First-principles data

r2SCAN+rVV10 gives PdTeSe (space group P21/c) a shortest Se–neighbor distance in the first coordination shell of 2.385 Å and a largest Se–ligand distance in the first coordination shell of 2.943 Å.
PET-OMAD-S (machine-learned potential) predicts that LaCuAl6 (space group P4/mmm) has a bulk modulus K of 74 GPa.
r2SCAN predicts that MoNbCu3Al3 (space group P4mm) has a density of states N(E) averaged over approximately E_F ± 0.2 eV of 0.622 states/eV per atom.
PET-OMAD-S (machine-learned potential) predicts that L12 TaIr3 (space group Pm-3m) (at 2 GPa) (remark: without LO-TO splitting) has a top zone-centre optical mode of 174 cm-1.
HSE06 predicts that MgCu2Ga2S5 (space group Cm) has a calculated density of 3.807 g/cm³, an average nearest-neighbour interatomic distance of 2.296 Å, a cell parameter a of 19.81 Å, a b-axis length of 3.787 Å, a length of lattice vector c of 5.453 Å and a lattice parameter β (conventional cell) of 105.8 °.
PBEsol predicts that YBaCuFeO5 (space group P4mm) (remark: not the ground state) has a frequency of the lowest Γ-point optical mode (negative values denote imaginary frequencies) of 87.47 cm-1.
PBEsol gives CdZn4STe4 (space group I-4) a hole effective mass (harmonic mean over directions) of 0.212 m0, a VRH shear modulus G of 23.09 GPa, a VRH Young's modulus of 60.38 GPa, a C11 of 77.90 GPa and a C12 of 36.28 GPa.
WC gives ZnHfN2 (space group I-42d) (remark: doubtful) a hole effective mass (harmonic mean over directions) of 1.367 m0.
revTPSS predicts that Ta2MnRu (space group Fm-3m) has a mean atomic volume of 14.8 Å3/atom.
HSE06 predicts that Ge2Si3 (space group R3m) has a mean atomic volume of 21.1 Å3/atom.
LDA gives Ti2Pt2GeC (space group R3m) a ΔE_f of -0.15 eV/atom.
optB88-vdW gives GaAl3AsSb3 (space group P3m1) (+2.4% axial strain along [0001] at fixed cross-section) a calculated band gap of 0.00 eV.
MACE-MPA-0 (machine-learned potential) predicts that K2AcLaS4 (space group P2/m) has a VRH shear modulus G of 20.11 GPa, a VRH Young's modulus of 50.19 GPa, an isotropic Poisson ratio (VRH) of 0.248, a polycrystalline P-wave velocity of 3.932 km s⁻¹, an aggregate shear-wave velocity V_S of 2.276 km s⁻¹ and an elastic-constant Debye temperature T_D of 240.5 K.
PBEsol gives La2AgC (space group R-3m) a calculated band gap of 0.00 eV.
DD-PBE0 predicts that BeZn2S3 (space group Imm2) (at a pressure of 6 GPa) has a calculated lowest direct bandgap of 4.515 eV.
PET-OMat-S (machine-learned potential) gives Cd2Hg2ZnSe5 (space group R3m) (-1.2% biaxial strain parallel to (10-10)) a mean atomic volume of 28.6 Å3/atom.
r2SCAN+D3(BJ) gives wurtzite AlN (space group P63mc) (remark: without LO-TO splitting) a top zone-centre optical mode of 747 cm-1. Measurements on AlN (F-43m) find a highest zone-centre phonon of 646 cm⁻¹ (film, infrared spectroscopic ellipsometry).
HSE06 gives Mg2CdHg4Te7 (space group R3m) a calculated band gap of 0.61 eV.
PBEsol gives D022 TaAl3 (space group I4/mmm) a density of states N(E) averaged over approximately E_F ± 0.2 eV of 0.170 states/eV per atom, a mean Fermi velocity ⟨v_F⟩ of 3.365 10⁵ m/s, a direction-averaged Drude plasma frequency of 1.979 eV, a basal-plane Drude plasma energy ħω_p of 1.931 eV, an intraband plasma energy for polarisation parallel to the c axis of 2.073 eV and an orientationally averaged ρλ figure of merit of 50.07 10⁻¹⁶ Ω m².
PET-MAD-S 1.6 (machine-learned potential) gives LaScGa2 (space group P4/mmm) (+1% [001] uniaxial strain) (remark: without LO-TO splitting) a top zone-centre optical mode of 188 cm-1.
WC predicts that RbCsMgBrCl3 (space group I4mm) (+3% biaxial strain parallel to (001)) (remark: without LO-TO splitting) has a top zone-centre optical mode of 299 cm-1.
rigid-ion Morse (force field) gives rhombohedral BaTiO3 (space group R3m) (+1.5% [11-20] uniaxial strain) (remark: doubtful) a strain energy of 1.993 meV/atom and an applied uniaxial stress (σ > 0 for tension) of 3.308 GPa.
r2SCAN gives BaMg2Pb3S6 (space group C2/m) a ΔE_f of -1.23 eV/atom.
HISS gives BaTiAs2 (space group P63/mmc) (+1.2% biaxial strain parallel to (0001)) (remark: without LO-TO splitting) a top zone-centre optical mode of 278 cm-1.
HSE06 gives CaAu2AgZn2 (space group P-3m1) (-2% biaxial strain parallel to (0001)) (remark: without LO-TO splitting) a top zone-centre optical mode of 187 cm-1.
PET-MAD-S 1.6+D3(BJ) (machine-learned potential) gives LaSAt (space group C2/m) a mean atomic volume of 36.4 Å3/atom.
PBEsol gives Li2MgGeS2Se2 (space group C2) a ΔE_f of -0.96 eV/atom.
r2SCAN+D3(BJ)-ATM predicts that KInCl3 (space group R3) has a static dielectric constant κ of 9.5.
HSE06 gives GaAl3PN3 (space group Pm) (remark: doubtful) a calculated lowest direct bandgap of 0.406 eV.
TASK gives CdHgZn2Te2Se2 (space group Cm) a hole effective mass (harmonic mean over directions) of 0.268 m0.
MACE-MPA-0 (machine-learned potential) gives KAg2SbSe4 (space group I-42m) (-0.5% biaxial strain parallel to (100)) a strain energy of -2.076 meV/atom and a direction-averaged in-plane stress σ_ip (positive for tension) of 0.493 GPa.
rVV10 predicts that HfSnS3Te (space group P3m1) has a bulk modulus K of 33 GPa.